First-principles data

| Compound | Symmetry | System | observed | Functional | Remark | Result |
|---|---|---|---|---|---|---|
| In4GaAlN6 | P3m1 | - | - | HSE | - | calculated E_g (direct) 1.318 eV |
| hexagonal MgTi2B6 | P6/mmm | - | - | GGA-PBEsol | - | calculated E_gap 0.00 eV |
| tetragonal TiSb2 | P4/nmm | - | TiSb2 (I4/mcm): volume = 21.42 Å³/atom (293 K, diffraction) | GGA-PBEsol | - | V/N 21.9 Å³ per atom |
| tetragonal La2Cr2O3Se2 | I4/mmm | - | - | WC | not the ground state | density of states N(E) averaged over approximately E_F ± 0.2 eV 0.352 states/eV per atom; spin polarisation near the Fermi level 83.21 %; maximum site-projected spin moment 3.748 Bohr magnetons |
| Ga4AlN2P3 | R3m | - | - | GGA-PBEsol | - | density of states N(E) averaged over approximately E_F ± 0.2 eV 0.068 states/eV per atom |
| tetragonal ScTiSi | P4/nmm | - | - | PET-OMat-S (machine-learned potential) | - | incompressibility 97 GPa |
| tetragonal Ba2MnO2Cl2 | I4/mmm | with the lattice vectors of Sr2MnO2Cl2 | - | DFT-LDA | - | density of states N(E) averaged over approximately E_F ± 0.2 eV 0.323 states/eV per atom; spin polarisation near the Fermi level -73.33 %; maximum site-projected spin moment 3.949 Bohr magnetons |
| heazlewoodite (Ni3S2) | - | - | density = 5.87 g/cm³ (heazlewoodite, calculated from X-ray cell), a = 5.746, c = 7.134 Å (heazelwoodite, rhombohedral) | r²SCAN | - | mass per unit volume 6.074 g/cm^3; ⟨d_NN⟩ 2.237 Å; length of lattice vector a 5.677 Å; unit cell dimension c 7.059 Å; ⟨d_NN⟩ (Ni site, 8-fold coordination) 2.370 Å |
| tetragonal Zr2AgIn | P4/mmm | - | - | r²SCAN | - | mass per unit volume 8.075 g/cm^3; ⟨d_NN⟩ 3.034 Å; length of lattice vector a 3.148 Å; unit cell dimension c 8.406 Å; ⟨d_NN⟩ (In site, 12-fold coordination) 3.128 Å |
| beta-BaHfP2O8 | - | - | - | HSE06+BSE | - | lowest direct exciton binding energy 1.253 eV; lowest optically allowed excitonic transition energy 5.491 eV; refractive index at 589 nm including excitonic effects 1.740 |
| tetragonal CaYIr2 | P4/mmm | - | - | PET-OMat-S (machine-learned potential) | - | incompressibility 96 GPa |
| orthorhombic VWRhAg | Pmmm | - | - | HSE12 | - | lowest optical phonon frequency at Γ (imaginary shown as negative) 80.24 cm-1 |